{"compound": "YGaSi2", "space_group": "P4/mmm", "method": "DFT-PBEsol", "computed bandgap energy [eV]": 0.00}
{"compound": "ZnHg2SSe2", "space_group": "Cmc2_1", "method": "DFT-PBEsol", "mean atomic volume [Å3/atom]": 25.3}
{"compound": "GdLuO3", "space_group": "P-3m1", "system": "superlattice with a 2 + 2 repeat", "method": "DFT-PBEsol", "mean atomic volume [Å3/atom]": 13.2}
{"compound": "NbCo4Cu", "space_group": "F-43m", "method": "DFT-PBEsol", "ΔHf [eV/atom]": -0.08}
{"compound": "Ta2NbMo3", "space_group": "R-3m", "method": "MVS", "computed bandgap energy [eV]": 0.00}
{"compound": "ordered Mg2Zn0.5Hg0.5As2", "space_group": "P3m1", "system": "superlattice with a 2 + 2 repeat", "method": "DFT-PBEsol", "R at 589 nm [%]": 45.48, "refractive index n (λ = 589 nm)": 4.598, "extinction coefficient at 589 nm": 1.547, "refractive index n (λ = 193 nm)": 0.861, "extinction coefficient at 193 nm": 2.337}
{"compound": "TiWSi2O8", "space_group": "Imm2", "system": "superlattice with a 1 + 1 repeat", "method": "PET-OMat-S (machine-learned potential)", "mean atomic volume [Å3/atom]": 9.8}
{"compound": "LaYAl2O6", "space_group": "P4/mmm", "system": "superlattice with a 2 + 2 repeat", "method": "G0W0+BSE", "R at 589 nm [%]": 13.14, "refractive index n (λ = 589 nm)": 2.138}
{"compound": "ZrNbGa", "space_group": "P4/nmm", "method": "PBEsol+SOC", "electronic density of states near the Fermi level (within about 0.4 eV) [states/eV per atom]": 0.830}
{"compound": "ordered Sr0.5Ca0.5AgAs", "space_group": "P-3m1", "method": "PET-OMAD-S (machine-learned potential)", "arithmetic mean of the Voigt and Reuss shear moduli [GPa]": 30.98, "VRH Young's modulus [GPa]": 78.27, "c11 [GPa]": 132.3, "c12 [GPa]": 52.20, "c13 [GPa]": 31.75, "c33 [GPa]": 55.64}
{"compound": "ordered Zr4CuAs0.5P0.5", "space_group": "P4/m", "system": "superlattice with a 2 + 2 repeat", "method": "PET-OMat-S (machine-learned potential)", "arithmetic mean of the Voigt and Reuss shear moduli [GPa]": 40.18, "VRH Young's modulus [GPa]": 107.8, "VRH Poisson's ratio": 0.341, "longitudinal sound speed in the polycrystalline material [km s⁻¹]": 4.902, "S-wave velocity of the polycrystalline material [km s⁻¹]": 2.408, "Debye temperature from elastic wave velocities [K]": 300.5}
{"compound": "ordered Mg0.5Hg0.5S", "space_group": "I-42d", "method": "DFT-PBEsol", "directionally averaged hole effective mass (harmonic mean) [m0]": 0.462}
{"compound": "monoclinic BaBiO3", "space_group": "C2/m", "method": "hybrid DFT (HSE06)", "ΔHf [eV/atom]": -1.84}
{"compound": "Mn2FeIr2CoGa2", "space_group": "P-4m2", "method": "DFT (r2SCAN)", "remark": "doubtful: the cell's symmetry or starting geometry may have kept it from a lower structure", "lattice parameter a [angstrom]": 4.276, "c [angstrom]": 5.797, "nearest-neighbor distance averaged over all atoms [angstrom]": 2.576}
{"compound": "Lu4Sb2BiAs", "space_group": "R-3m", "system": "superlattice with a 1 + 1 repeat", "method": "SOGGA11", "electronic density of states near the Fermi level (within about 0.4 eV) [states/eV per atom]": 0.157}
{"compound": "NbVTe4", "space_group": "P-3m1", "system": "superlattice with a 1 + 1 repeat", "method": "r²SCAN+D3(BJ)", "electronic density of states near the Fermi level (within about 0.4 eV) [states/eV per atom]": 0.636, "spin polarisation near the Fermi level [%]": 40.46, "largest on-site spin moment [Bohr magnetons]": 1.648}
{"compound": "Ca2Ni3CuSiGe", "space_group": "P3m1", "system": "superlattice with a 1 + 1 repeat", "method": "DFT-PBEsol", "Debye temperature from elastic wave velocities [K]": 376.9}
{"compound": "ordered Sr0.5Ca0.5MoO4", "space_group": "I-4", "system": "superlattice with a 1 + 1 repeat", "method": "r²SCAN+rVV10", "remark": "doubtful: it includes the strain energy of another functional's geometry", "ΔHf [eV/atom]": -2.84}
{"compound": "SrFeO2", "space_group": "Cmcm", "method": "AM05+U", "largest on-site spin moment [Bohr magnetons]": 3.777, "expt.": "SrFeO2 (P4/mmm): ordered moment 3.6 μB (for Fe, 10 K, neutron powder diffraction)"}
{"compound": "Cu6InSn", "space_group": "P-6m2", "system": "1 + 1 superlattice", "method": "SevenNet-0 (machine-learned potential)", "bulk modulus B [GPa]": 108}
{"compound": "NiC", "space_group": "Cmcm", "method": "MS-B86bl", "mean atomic volume [Å3/atom]": 8.2}
{"compound": "chalcopyrite MgSiAs2", "space_group": "I-42d", "method": "PET-MAD-S 1.6 (machine-learned potential)", "ΔHf [eV/atom]": -0.41}
{"compound": "CaZnOS", "space_group": "P6_3mc", "method": "sX-LDA", "computed bandgap energy [eV]": 3.58, "expt.": "optical gap 4.5 eV (the peak of the host exciton's band, not its onset, at 10 K, by luminescence excitation spectroscopy, on a powder)"}
{"compound": "Yb4Bi2O", "space_group": "I4/mmm", "method": "DFT-PBEsol", "density [g/cm^3]": 11.04, "nearest-neighbor distance averaged over all atoms [angstrom]": 2.621, "lattice parameter a [angstrom]": 4.611, "c [angstrom]": 15.93, "mean nearest-neighbor distance dNN(Yb) [angstrom]": 2.420}